DFT results

Formula & Space group & Method & Volume per atom [A^3/atom] & experiment \\
\hline
FeSi & #14 & DFT (r2SCAN) & 10.9 & - \\
Pd8Ti2As & #71 & DFT (r2SCAN) & 15.4 & - \\
Sr3TeO6 & #148 & DFT (r2SCAN) & 15.0 & Sr3TeO6 (P-1): volume 14.36 Å³/atom (296 K, diffraction) \\
C8H18S2Te & #15 & r²SCAN+rVV10 & 10.0 & - \\
C18H13ClN2O2 & #2 & r²SCAN+rVV10 & 9.6 & - \\
CuSO4·3H2O & #9 & r²SCAN+rVV10 & 8.6 & volume 8.85 Å³/atom (diffraction) \\
Al2CuPt2MnTi2 & #115 & DFT (r2SCAN) & 14.5 & - \\
Cs2Ce2PuSe6 & C2/m & r²SCAN+rVV10 & 36.5 & - \\